According to HSE06+D3, Sb2TeSe2 [R3m, No. 160] has a calculated smallest valence-to-conduction band separation at the same k-point of 0.47 eV, a calculated band-gap energy (incl. SOC) of 0.00 eV, a density ρ of 6.53 g/cm^3 and a formation energy ΔEcp relative to the most competing phases of 7 meV per atom. At the r²SCAN level, CdZrN2 [P3m1, No. 156] shows a calculated smallest valence-to-conduction band separation at the same k-point of 1.66 eV. At the HSE06 level, eitelite Na2Mg(CO3)2 shows a calculated smallest valence-to-conduction band separation at the same k-point of 6.67 eV. At the HSE06 level, Mg2Ga2Te5 [P-3m1, No. 164] shows a calculated smallest valence-to-conduction band separation at the same k-point of 0.77 eV. According to HSE06, Sr2In2S5 [P-3m1, No. 164] has a calculated smallest valence-to-conduction band separation at the same k-point of 1.39 eV. At the HSE06 level, BiCuTe2 [P3m1, No. 156] shows a calculated smallest valence-to-conduction band separation at the same k-point of 1.04 eV. At the HSE06 level, Li2Mg3Si2 [R3m] shows a calculated smallest valence-to-conduction band separation at the same k-point of 1.16 eV, a density ρ of 1.86 g/cm^3 and a formation energy ΔEcp relative to the most competing phases of 8 meV per atom. At the HSE06 level, Ga2SiTe [P-4m2, No. 115] shows a calculated smallest valence-to-conduction band separation at the same k-point of 1.67 eV, a density ρ of 4.73 g/cm^3 and a formation energy ΔEcp relative to the most competing phases of 40 meV per atom. According to r²SCAN0, YPtF7 [P2_1/c, No. 14] has a calculated smallest valence-to-conduction band separation at the same k-point of 6.00 eV, a density ρ of 5.57 g/cm^3 and a formation energy ΔEcp relative to the most competing phases of -73 meV per atom. According to HSE06+D3, Bi4Te5S [Cm, No. 8] has a calculated smallest valence-to-conduction band separation at the same k-point of 0.63 eV, a density ρ of 8.01 g/cm^3 and a formation energy ΔEcp relative to the most competing phases of 31 meV per atom. According to HSE06, Cs2Ag2ZrSe4 [P4_2/mcm, No. 132] has a calculated smallest valence-to-conduction band separation at the same k-point of 3.10 eV. In experiments on MgMoO4 (C2/m), the optical gap is 4.97 eV (the energy at which the edge's Urbach tails converge, from 100 to 500 K, by optical absorption, on a single crystal). At the HSE06 level, β-MgMoO4 [C2/m, No. 12] shows a calculated smallest valence-to-conduction band separation at the same k-point of 5.23 eV. At the HSE06 level, SrMg2Sb2 [P-3m1] shows a calculated smallest valence-to-conduction band separation at the same k-point of 2.18 eV and a calculated band-gap energy (incl. SOC) of 1.28 eV. According to HSE06, Rb2Li2SiO4 [P-1] has a calculated smallest valence-to-conduction band separation at the same k-point of 5.82 eV. At the HSE06 level, Sr3Se2S [Cc] shows a calculated smallest valence-to-conduction band separation at the same k-point of 3.71 eV. At the HSE06 level, MgIn2N2 [R-3m, No. 166] shows a calculated smallest valence-to-conduction band separation at the same k-point of 1.12 eV. At the HSE06+D3 level, Mg2Ga2SeS4 [P-3m1, No. 164] shows a calculated smallest valence-to-conduction band separation at the same k-point of 1.51 eV, a calculated band-gap energy (incl. SOC) of 1.36 eV, a density ρ of 3.67 g/cm^3 and a formation energy ΔEcp relative to the most competing phases of 38 meV per atom. Measurements on Nd2S3 (γ, Th3P4-defect structure, I-43d) find an optical gap of 3.0 eV (approximate, optical absorption). At the HSE06 level, Nd2S3 [Pnma, No. 62] (remark: 4f levels left out) shows a calculated smallest valence-to-conduction band separation at the same k-point of 1.32 eV. According to HSE06, Sc3InS6 [C2] has a calculated smallest valence-to-conduction band separation at the same k-point of 2.39 eV. According to HSE06, pyrite-type CdS2 [Pa-3] has a calculated smallest valence-to-conduction band separation at the same k-point of 2.50 eV. According to HSE06, Na3HgF7 [P1, No. 1] has a calculated smallest valence-to-conduction band separation at the same k-point of 1.36 eV. At the HSE06 level, YZr4O9 [P1, No. 1] shows a calculated smallest valence-to-conduction band separation at the same k-point of 1.07 eV. At the HSE06 level, RbSb2Se4 [P-1, No. 2] shows a calculated smallest valence-to-conduction band separation at the same k-point of 1.98 eV. At the r²SCAN0 level, La2Si3O9 [P6_3/m, No. 176] shows a calculated smallest valence-to-conduction band separation at the same k-point of 7.42 eV, a density ρ of 4.18 g/cm^3 and a formation energy ΔEcp relative to the most competing phases of 44 meV per atom.